DFT results

Q: What does PBEsol give for trigonal MgS$_2$Se$_2$Zn$_3$ [P3m1] (ε = +3% along [1$\bar{1}$00], all other strain components zero)?
A: The electron effective mass is 0.14 m_0.

Task: estimate the GLLB-SC result for tetragonal hafnium tungsten oxide (HfWO$_5$) [I4mm] (under 2.5 GPa).
Answer: calculated smallest direct gap 3.509 eV

Task: estimate the PBE+D3(BJ) result for trigonal S$_2$Se$_8$Ti$_3$V$_2$ [P3m1].
Answer: DOS within ~0.4 eV of E$_F$ 0.463 states/eV per atom, spin polarisation in the vicinity of the Fermi level 23.11 % and largest atomic spin magnetic moment 1.005 Bohr magnetons

Task: estimate the GFN1-xTB (tight binding) result for V3CN2 [C2/m] (remark: without LO-TO splitting).
Answer: highest phonon wavenumber at q = 0 (without LO–TO splitting) 511 cm-1

Q: What does r2SCAN give for orthorhombic PtFeCoNi intermetallic [Pmm2]?
A: The DOS within ~0.2 eV of E$_F$ is 0.818 states/eV per atom, the mean carrier speed at the Fermi energy is 3.191 10⁵ m/s, the spin polarisation in the vicinity of the Fermi level is -64.54 % and the largest atomic spin magnetic moment is 3.027 Bohr magnetons.

Q: What does GFN1-xTB (tight binding) give for tetragonal GeSiSn$_2$ [P$\bar{4}$m2] (-1.5% equibiaxial strain in (001))?
A: The E$_{strained}$ − E$_{unstrained}$ is 2.798 meV atom⁻¹ and the mean in-plane stress σ$_∥$ (positive = tensile) is -1.069 GPa.

Q: What does PBEsol give for In2Au2O3S3 [C2] (+2% biaxial strain in the (100) plane)?
A: The E$_{strained}$ − E$_{unstrained}$ is 3.002 meV atom⁻¹ and the mean in-plane stress σ$_∥$ (positive = tensile) is 1.504 GPa.

Task: estimate the MACE-MPA-0 (machine-learned potential) result for rhombohedral calcium mercury gallium oxide (Ca$_2$HgGa$_2$O$_6$) [R$\bar{3}$m].
Answer: V/N 16.9 Å³ per atom

Q: What does HSE06@PBE give for GeSiO4 [P21] (on the lattice of SnSiO4)?
A: The calculated energy gap is 5.69 eV.

Task: estimate the LDA result for tetragonal Ge$_3$Si$_2$Sn [I$\bar{4}$m2] (+2% equibiaxial strain in (001)) (remark: doubtful: the gap is so narrow that the bands may be crossed or inverted).
Answer: calculated smallest direct gap 0.113 eV

Task: estimate the PBE result for orthorhombic Ti$_2$CdPb intermetallic [Pmmm].
Answer: distance from lead to the furthest atom in its first coordination sphere 3.084 Å

Task: estimate the r2SCAN result for Pb2HfSnO6 [Pmm2].
Answer: electron effective mass 0.35 m_0

Task: estimate the SevenNet-0+D3(BJ) (machine-learned potential) result for In4Te2SeS [P3m1].
Answer: V/N 31.6 Å³ per atom

Q: What does PET-OMAD-S (machine-learned potential) give for rhombohedral Ge$_4$Se$_3$Te [R3m] (under 8 GPa) (remark: without LO-TO splitting)?
A: The highest phonon wavenumber at q = 0 (without LO–TO splitting) is 187 cm-1.

Q: What does r2SCAN give for rhombohedral copper tantalum oxide (CuTaO$_3$) [R$\bar{3}$c]?
A: The calculated energy gap is 0.89 eV.
Measurements on it find a band gap of 2.23 eV (powder, diffuse reflectance).

Task: estimate the PW91 result for orthorhombic RhCo$_3$ intermetallic [Cmc2$_1$].
Answer: DOS within ~0.2 eV of E$_F$ 1.004 states/eV per atom, spin polarisation in the vicinity of the Fermi level -43.25 % and largest atomic spin magnetic moment 1.842 Bohr magnetons